Computed values

AuZnRbTe2 (#67), (010) biaxial strain, ε = +2.4% | DFT-r2SCAN | computed minimum direct energy gap 2.036 eV
nickeline (nickel monoarsenide) (#194), (0001) biaxial strain, ε = +2.25% | DFT (LDA) | V/N 13.9 Å³ per atom [experiment: unstrained NiAs (P63/mmc): volume = 14.07 Å³/atom (diffraction)]
Na2LiCa6N3Te3 (C2/m) | DFT (LDA) | computed minimum direct energy gap 0.197 eV
HfCrF6 (#139), AFM stacking of FM (110) layers | PBEsol+SOC | largest local magnetic moment (spin contribution) 3.714 μ_B
Al4Te3Se3 (#8) | vdW-DF-C09 (remark: doubtful) | electron band mass 0.38 m0
GaIrCaSrO6 (#8), -1% uniaxial strain parallel to [001] | DFT-r2SCAN (remark: doubtful: two programs disagree under PBEsol) | D(E) averaged from about 0.2 eV below to about 0.2 eV above E_F 0.357 states/eV per atom | spin polarization near the Fermi level -98.56 %
TaLuN2 (#194) | optB88-vdW | E_f -1.93 eV/atom
Ag3Pd2 (#166) | SevenNet-l3i5 (machine-learned potential) | Hill shear modulus 37.33 GPa | VRH-averaged elastic modulus E 101.4 GPa | elastic constant C11 182.1 GPa | elastic constant C12 97.03 GPa | elastic constant C13 77.41 GPa | elastic constant C33 207.6 GPa
BiSnAs2 (#160) | DFT-HSE06 (remark: doubtful: it includes the strain energy of another functional's geometry) | E_f 0.10 eV/atom
greenockite (cadmium monosulfide), wurtzite input cell | DFT-r2SCAN (remark: doubtful: it includes the strain energy of another functional's geometry) | energy relative to the P3m1 phase -2.35 meV/atom
Zn2Be2MgS5 (#160) | DFT-r2SCAN | E_f -1.14 eV/atom
ZrSc4Se (#15) | DFT-r2SCAN | D(E) averaged from about 0.4 eV below to about 0.4 eV above E_F 0.971 states/eV per atom
Ga3Fe13 (#38), under 2.5 GPa pressure | DFT-PBEsol | V/N 11.2 Å³ per atom
Mn3As2O8 (#2) | DFT-r2SCAN (remark: not the ground state) | E_f -1.70 eV/atom [experiment: Mn3As2O8 (phase not stated): formation enthalpy = -2366.3 kJ/mol, or -1.8865 eV/atom (single crystal, 298.15 K)]
CdPb3Se2Te2 (#166), (11-20) biaxial strain, ε = +0.75% | B3PW91 | computed minimum direct energy gap 1.607 eV
TlCdZnAgS4 (#5) | DFT-PBEsol | V/N 23.3 Å³ per atom
Al7In2 (#162) | SevenNet-0 (machine-learned potential) (remark: without LO-TO splitting) | top zone-centre optical mode 238 cm-1
Ta2LuLaN4O2 (#42) | DFT-HSE06 | E_onset (α = 10 μm⁻¹) 2.500 eV | power reflection coefficient at 589 nm 28.59 % | n(589 nm) 3.299 | k (589 nm) 0.004 | n(193 nm) 2.129 | k (193 nm) 1.488
Pb5In7 (#25), (001) biaxial strain, ε = +1.5% | DFT-r2SCAN | maximum distance from In to its first-shell neighbors 3.727 Å | perpendicular strain ε_⊥ along the (001) normal -2.051 %
Pd2Nb (#71), under 9 GPa pressure | DFT-HSE06 | computed energy band gap 0.00 eV
LaCoInGaBi (P-1), Pmmm order | PET-OMat-S (machine-learned potential) | V/N 24.7 Å³ per atom
CuAuBr6 (#143) | DFT-r2SCAN | D(E) averaged from about 0.4 eV below to about 0.4 eV above E_F 0.749 states/eV per atom | energy difference ΔE with respect to the R-3 ordered configuration 12.06 meV/atom
TiSi3O8 (#10), (001) biaxial strain, ε = +0.5% | revTPSS | directionally averaged hole effective mass (harmonic mean) 1.516 m0 | E_strained − E_unstrained 0.485 meV/atom | mean in-plane stress σ_∥ (positive = tensile) 2.372 GPa
MnLa2CdO6 (#148) | DFT-HSE06 | V/N 12.9 Å³ per atom